Computed values

1. Hg4Zn4S7Se [P3m1], -1.5% uniaxial strain along [0001]: Stillinger-Weber (force field) strain energy per atom 1.485 meV/atom, axial stress under uniaxial loading (tensile positive) -1.369 GPa
2. ordered Ge0.5Si0.5O2 [No. 65], (001) in-plane biaxial strain of +1.5%: DFT (PBE) strain energy per atom 4.456 meV/atom, mean in-plane stress σ_∥ (positive = tensile) 5.387 GPa
3. cubic LaAlO3 [Pm-3m], -2% uniaxial strain along [001]: MS2 calculated lowest direct bandgap 3.619 eV; vs lab value: unstrained LaAlO3 (R-3c): band gap = 5.6 eV (single crystal, optical measurement)
4. ordered SnS1.5Se0.5, two-dimensional structure: DFT (PBEsol) (remark: doubtful) valence band maximum below the vacuum level 6.23 eV